Simulation summary

AuAg3In [R3m] | r²SCAN | mean density of states in a window of roughly ±0.4 eV centred on E_F 0.303 states/eV per atom
RuIr5 [P4/mmm] | r²SCAN | mean density of states in a window of roughly ±0.2 eV centred on E_F 0.867 states/eV per atom
Np2Pd2In [P4/mbm], tin substitutional on indium, 1-in-6 replacement | r²SCAN (remark: not the ground state) | maximum site-projected spin moment 3.819 μB
Au5Ag [P4/mmm], copper substitutional on silver, 1-in-4 replacement | r2SCAN+rVV10 | energy of substitution 0.27 eV
Nb2ZnAl3 [P6_3/mmc] | PET-MAD-S 1.6 (machine-learned potential) (remark: without LO-TO splitting) | maximum zone-center phonon frequency (no LO-TO splitting) 543 1/cm
TiPt8 [I4/mmm], (100) surface, 16.6 Å film | HSE | workfunction 5.15 eV
SrCaS2O8 [P-3m1], chlorine substitutional on oxygen (1-fold site), 1-in-24 replacement | MS1 (remark: doubtful: it includes the strain energy of another functional's geometry) | energy of substitution 3.16 eV
In5Ga3P4As4 [P3m1], tin substitutional on indium (site 3 of 5), 1-in-15 replacement | PET-MAD-S 1.6 (machine-learned potential) | energy of substitution 0.71 eV
Nb2In5, (100)-cut slab, thickness of about 10 Å, with substitution of the outermost In by Ga | GGA-PBEsol | mean density of states in a window of roughly ±0.2 eV centred on E_F 0.797 states/eV per atom
TiGa6 [P6_3/mmc], niobium substitutional on titanium, 1-in-6 replacement | r²SCAN | a-axis length 5.559 Å | cell length c 8.890 Å | ⟨d_NN⟩ (dopant site, 12-fold coordination) 2.786 Å | change in average atomic volume 0.321 %
HfCoSi [Pnma], neutral hafnium-on-cobalt antisite defect, 24 atoms per supercell | GGA-PBEsol | mean density of states in a window of roughly ±0.4 eV centred on E_F 0.689 states/eV per atom
TiCr3Te8 [R-3m], two-dimensional (2D) nanosheet, 2 layers thick | LDA | magnetic moment 0.61 Bohr magnetons per atom
LaAgCu, (110)-cut slab, thickness ≈ 8 Å, indices referred to the ordered cell, Y substituted for the outermost La | HISS | workfunction 2.71 eV
ordered GaP0.5Sb0.5 [Pmn2_1] | vdW-DF-C09 | formation energy per atom -0.18 eV/atom
BaNiCu2 [R-3m], palladium substitutional on copper, 1-in-16 replacement | r2SCAN+rVV10 | mean density of states in a window of roughly ±0.4 eV centred on E_F 0.591 states/eV per atom
Y2ZrAs3(110) [I4/mmm], d_slab = 11.3 Å | r2SCAN+D3(BJ) (remark: doubtful: it includes the strain energy of another functional's geometry) | surface energy γ 0.89 J/m²
HfZr2 [Cmcm] | GGA-PBEsol | cell volume per atom 22.2 A^3/atom
CaAl2O4 (calcium monoaluminate) [P2_1/m], lead substitutional on calcium, 1-in-4 replacement | HSE | calculated max. energy gap near E_F 5.208 eV | calculated E_gap (HOMO-LUMO) 5.208 eV
Mg4PtPdGe2 [P-6m2] | optB88-vdW | mean density of states in a window of roughly ±0.2 eV centred on E_F 0.232 states/eV per atom
In2GaAlSe6 [C2/c] | HSE | cell volume per atom 26.9 A^3/atom
YRhPdZn [F-43m] | LDA (remark: doubtful: it includes the strain energy of another functional's geometry) | formation energy per atom -0.67 eV/atom
Nb3In [Pm-3n] | r²SCAN | a-axis length 5.307 Å | density ρ 8.742 g/cm³ | mean NN distance 2.732 Å | mean bond length at the In site for 12-fold coordination 2.967 Å; vs observed: a = 5.303 Å (experimental column of Table I)
Pt2GaSi [P21/m], neutral Ga interstitial, 32-atom cell | GGA-PBEsol | mean density of states in a window of roughly ±0.4 eV centred on E_F 0.213 states/eV per atom
ScCo4Al8 [Immm], cadmium substitutional on aluminum (next to 5 Al, 4 Co and 1 Sc), 1-in-16 replacement | SOGGA (remark: doubtful: it includes the strain energy of another functional's geometry) | energy of substitution 1.17 eV